Computed values

We ran hybrid DFT (HSE06) on Sc₂O₃ (P6₃/mmc, hexagonal) (cell parameters taken from Ga₂O₃) and found that its elastic constant C33 is 466.9 GPa, its elastic constant C44 is 71.76 GPa, its Poisson's ratio (Hill average) is 0.404, its longitudinal speed of sound in a polycrystal is 9.968 km/s, its transverse speed of sound in a polycrystal is 3.997 km/s and its elastic Debye temperature is 621.8 K. Experiment gives Sc2O3 (Ia-3) a longitudinal speed of sound of 8.8 km/s (at room temperature, by ultrasonic pulse-echo, on a polycrystal) and a transverse speed of sound of 4.8 km/s (at room temperature, by ultrasonic pulse-echo, on a polycrystal). Experiment gives unstrained Sc2O3 (Ia-3) a Poisson's ratio of 0.288 (polycrystal, 99.8% dense, ultrasonic pulse-echo). When FeCoPd₆ (P4/mmm, tetragonal) ((001) in-plane biaxial strain of -2.25%, no out-of-plane cell relaxation) is calculated with HSE03, the calculated band gap is 0.00 eV. We ran DFT (PBEsol) on Ba₂Bi₂O₇ (C2/m, monoclinic) (-3.6% isotropic strain within the (010) plane) and found that its calculated band gap is 0.97 eV. When C7H7Cl2CuN7 (P-1) is calculated with rVV10, the volume is 11.8 Å³/atom. In experiments on it, the volume is 12.40 Å³/atom (173 K, diffraction). When C₈H₈Fe₂N₈O₄S₂ (P1̄, triclinic) is calculated with rVV10 (remark: doubtful: a label or description may not fit the structure that was computed; without LO-TO splitting), the highest zone-center phonon frequency is 3133 cm-1. When Co₂BiAsS₂ (P2₁, monoclinic) is calculated with PET-OMat-S (machine-learned potential), the lowest optical phonon at the zone centre (negative if imaginary) is 90.18 cm⁻¹. When triclinic Sr₂MgMoO₆ is calculated with DFT (PBEsol), the calculated band gap is 2.22 eV. When it is measured, the optical gap is 2.7 eV (at room temperature, from the onset of optical absorption). We ran DFT (LDA) on Hf₂PdAs₄ (P4̄m2, tetragonal) (under +0.75% shear between [110] and [001]) and found that its density of states within about 0.2 eV of the Fermi level is 0.351 states/eV per atom. We ran PBEsol+DMFT on BaVMnP₂ (I4̄m2, tetragonal) (-0.75% isotropic strain within the (001) plane) and found that its largest lasting moment of a d shell in the paramagnet is 1.735 μB and its largest instantaneous moment of a d shell is 2.518 μB. We ran DFT (PBEsol) on ordered Pt₂CuSe₁.₅S₁.₅ (P3m1, trigonal) and found that its density of states within about 0.4 eV of the Fermi level is 0.369 states/eV per atom. When NiCu₂Al₃ (P4/mmm, tetragonal) is calculated with OFR2, the density of states within about 0.2 eV of the Fermi level is 0.209 states/eV per atom. We ran MEAM (force field) on Mo3Pt5 (Pbam) and found that its bulk modulus is 260 GPa.